formula, symmetry, system, functional, result, experimental value
Cu3S2, R32, lattice parameters set to Pd3S2 values, r²SCAN-L, DOS within ~0.2 eV of EF 1.102 states/eV per atom, -
ordered NbAs0.25P0.75, Pmm2, (001) plane strained biaxially by -3%, PBEsol, DOS within ~0.2 eV of EF 0.208 states/eV per atom; total energy per atom referenced to zero strain 34.56 meV per atom; average in-plane stress (tensile positive) -11.47 GPa, -
Co2FeAl, Fm-3m, uniaxial strain ε = -0.75% along [111], LDA, DOS within ~0.2 eV of EF 0.389 states/eV per atom; average band velocity magnitude at EF 4.658 10⁵ m/s; spin polarization around the Fermi energy 18.00 %; highest spin magnetic moment among all atomic sites 2.627 Bohr magnetons, "CoFe0.5Al0.5 (Pm-3m): ordered moment = 2.68 μB (film, 10 nm, for Fe, 300 K, XMCD sum rules)"
Mo2Al3, Fdd2, -, HSE06, DOS within ~0.2 eV of EF 0.446 states/eV per atom, -
WRu5Al4, P4/mmm, -, HSE06, DOS within ~0.2 eV of EF 0.390 states/eV per atom; Hill shear modulus 125.4 GPa; Hill-averaged Young's modulus 318.8 GPa; C11 376.9 GPa; C12 141.5 GPa; C13 163.4 GPa, -
WAs2, C2/m, "+2.4% biaxial strain in (010), no Poisson relaxation", v2-sregTM, DOS within ~0.2 eV of EF 0.425 states/eV per atom, -
MgRh2Al, P4/mmm, -, LDA, DOS within ~0.2 eV of EF 0.289 states/eV per atom; average band velocity magnitude at EF 7.481 10⁵ m/s, -
Ga4AsBi3, I-42m, -, r²SCAN-L, DOS within ~0.2 eV of EF 0.041 states/eV per atom, -
BaTa2P2, I4/mmm, -, PBEsol, "DOS within ~0.2 eV of EF 0.410 states/eV per atom; Drude ħω_p (rms average over x, y and z) 4.173 eV; intraband plasma frequency ωp (E ∥ ab) 4.692 eV; ωp ∥ c 2.866 eV; direction-averaged ρλ 17.23 10⁻¹⁶ Ω m²; basal-plane resistivity scaling figure of merit (ρ0λ) 14.26 10⁻¹⁶ Ω m²", -
Mn2Fe2HfZrSi4, C222, -, AM05, DOS within ~0.2 eV of EF 0.732 states/eV per atom; spin polarization around the Fermi energy -31.46 %; highest spin magnetic moment among all atomic sites 2.266 Bohr magnetons, -
TiP, R3m, -, r²SCAN, "DOS within ~0.2 eV of EF 0.350 states/eV per atom; average band velocity magnitude at EF 2.737 10⁵ m/s; Drude ħω_p (rms average over x, y and z) 2.044 eV; intraband plasma frequency ωp (E ∥ ab) 2.274 eV; direction-averaged ρλ 34.15 10⁻¹⁶ Ω m²; basal-plane resistivity scaling figure of merit (ρ0λ) 28.13 10⁻¹⁶ Ω m²", -
WMoRhCu, Pmmm, -, GAM, "DOS within ~0.2 eV of EF 1.027 states/eV per atom; average band velocity magnitude at EF 3.267 10⁵ m/s; Drude ħω_p (rms average over x, y and z) 5.585 eV; direction-averaged ρλ 6.895 10⁻¹⁶ Ω m²", -